DFT results

[hybrid DFT (HSE06)] Rh2BaSb2 [I4/mmm, #139]: lowest zone-center optical phonon frequency (negative if imaginary) = 79.12 cm-1
[PET-MAD-S 1.6 (machine-learned potential)] Heusler AlNi2Ta: lowest zone-center optical phonon frequency (negative if imaginary) = 120.8 cm-1
[DFT (r2SCAN)] AlFe2La [R-3m, #166]: lowest zone-center optical phonon frequency (negative if imaginary) = 98.96 cm-1
[DFT (PBEsol)] AgCdCl3 [P-31m, #162]: lowest zone-center optical phonon frequency (negative if imaginary) = 31.75 cm-1, average ε∞ = 4.016, static refractive index n(0) averaged over directions = 2.004, birefringence Δn (ne − no) = -0.144
[PET-MAD-S 1.6 (machine-learned potential)] NaBiF6 [P312]: lowest zone-center optical phonon frequency (negative if imaginary) = 79.13 cm-1
[hybrid DFT (HSE06)] LaLuO3 [Pnma]: lowest zone-center optical phonon frequency (negative if imaginary) = 74.48 cm-1
[DFT (PBEsol)] CeRuAsO [P4/nmm]: lowest zone-center optical phonon frequency (negative if imaginary) = 75.25 cm-1
[DFT (r2SCAN)] CsKAuP [Ama2], on the lattice of RbKAuP: lowest zone-center optical phonon frequency (negative if imaginary) = 47.08 cm-1
[r²SCAN+D3(BJ)] 2H-WS2 [P63/mmc], +2.25% uniaxial strain along [11-20]: lowest zone-center optical phonon frequency (negative if imaginary) = 25.17 cm-1, average κL at room temperature = 124.7 W m-1 K-1, lattice thermal conductivity perpendicular to the c axis at room temperature = 185.2 W m-1 K-1, average κL at room temperature (isotopically pure) = 168.9 W m-1 K-1; vs measured: unstrained WS2 (P63/mmc): thermal conductivity 53 W/(m K) (bilayer), thermal conductivity 124 W/(m K) (in the basal plane, 295 K)
[rVV10] ZrSc2N2 [R-3m, #166]: lowest zone-center optical phonon frequency (negative if imaginary) = 147.9 cm-1
[PET-OMat-S (machine-learned potential)] ZnZr2N [R-3m, #166]: lowest zone-center optical phonon frequency (negative if imaginary) = 118.2 cm-1
[DFT (LDA)] PbGe2Si3N8 [R-3m, #166]: lowest zone-center optical phonon frequency (negative if imaginary) = 135.0 cm-1
[hybrid DFT (HSE06)] Cd2Au2YMg [P-3m1, #164], +1.5% biaxial strain in the (0001) plane: lowest zone-center optical phonon frequency (negative if imaginary) = 47.05 cm-1
[DFT (PBEsol)] HfIn2CdO6 [R3, #146], on the lattice of CdIn2GeO6: lowest zone-center optical phonon frequency (negative if imaginary) = 110.8 cm-1, average ε∞ = 4.762, static refractive index n(0) averaged over directions = 2.182, birefringence Δn (ne − no) = -0.084
[DFT (PBEsol)] ZnLi2SiS2Se2 [C2, #5]: lowest zone-center optical phonon frequency (negative if imaginary) = 81.57 cm-1, average ε∞ = 5.355, static refractive index n(0) averaged over directions = 2.314
[DFT (r2SCAN)] HgLi2SiS2Se2 [Fmm2, #42]: lowest zone-center optical phonon frequency (negative if imaginary) = 37.67 cm-1